* B1 CdO, uniaxial strain ∥ [001]: -4.5%: SCAN average volume per atom 13 A^3/atom [experiment: unstrained CdO (Fm-3m): volume 12.95 Å³/atom (diffraction)]
* tetragonal AuCu₃ (No. 139), uniaxial strain ∥ [001]: +1.5%: r2SCAN meta-GGA average volume per atom 13 A^3/atom [experiment: unstrained AuCu3 (Pm-3m): volume 13.08 Å³/atom (diffraction)]
* orthorhombic TaMnIr₂ (No. 47), at p = 4 GPa: DFT (PBEsol) (remark: not the ground state) average volume per atom 14 A^3/atom
* Ti2MoWAg6Al6 (Fmmm), +1.2% uniaxial strain along [010]: EAM (force field) average volume per atom 17 A^3/atom
* HfTaV2O6 (R3), at 5 GPa: DFT (PBEsol) average volume per atom 11 A^3/atom
* NbRu5CoAl5 (I-4m2), at 3 GPa: HSE12s average volume per atom 13 A^3/atom
* monoclinic InGa₅P₂As₄ (No. 6): DFT (PBEsol) average volume per atom 23 A^3/atom
* B2 NiMn (Pm-3m), +1% biaxial strain in the (001) plane: OFR2 average volume per atom 12 A^3/atom [experiment: unstrained NiMn (Pm-3m): volume 13.23 Å³/atom (diffraction)]
* rhombohedral ordered Cd₀.₇₅Hg₀.₂₅S (No. 160): Stillinger-Weber (force field) average volume per atom 25 A^3/atom
* rhombohedral VRe (No. 166): SOGGA average volume per atom 14 A^3/atom
* scheelite-type BaWO₄ (No. 88): SevenNet-l3i5 (machine-learned potential) average volume per atom 18 A^3/atom
* orthorhombic TaCoAg (No. 63), uniaxial strain ∥ [010]: +0.8%: DFT (PBEsol) average volume per atom 15 A^3/atom
* trigonal Ni₂AgIn₂ (No. 156): r2SCAN meta-GGA average volume per atom 17 A^3/atom
* V2MoCrN4 (P-6m2): DFT (PBEsol) average volume per atom 9 A^3/atom
* A15 V₃Pd: SCAN+rVV10 average volume per atom 13 A^3/atom [experiment: volume 13.96 Å³/atom (diffraction)]
* trigonal TiSn₄C₅ (No. 156): r2SCAN meta-GGA average volume per atom 15 A^3/atom
* rhombohedral LaNiO₃ (No. 167), biaxially strained by +3% in the (0001) plane: HSE06 hybrid DFT average volume per atom 11 A^3/atom [experiment: unstrained LaNiO3 (R-3c): volume 11.25 Å³/atom (diffraction)]
* C3Te2 (Cmce), at 2 GPa: optPBE-vdW average volume per atom 23 A^3/atom
* cubic FeCo₇ (No. 225), biaxially strained by -1% in the (001) plane: DFT (PBEsol) average volume per atom 10 A^3/atom
* rhombohedral Cd₄SnSe₂Te₃ (No. 160): PET-OMAD-S (machine-learned potential) average volume per atom 26 A^3/atom
* tetragonal Cs₂I₃BrF₂ (No. 107): PET-MAD-S 1.6 (machine-learned potential) average volume per atom 38 A^3/atom
* monoclinic CoAu₆In₂ (No. 12): SevenNet-l3i5 (machine-learned potential) (remark: doubtful: it relaxed to a cell whose proportions differ from the given one's by over 8%) average volume per atom 18 A^3/atom
* orthorhombic SrFeRhAs₂ (No. 22), I4̄m2 site ordering: DFT (PBEsol) (remark: doubtful: it relaxed to a cell whose proportions differ from the given one's by over 8%) average volume per atom 18 A^3/atom
* cubic Ba₂PtNiSe₆ (No. 225): r2SCAN-L average volume per atom 25 A^3/atom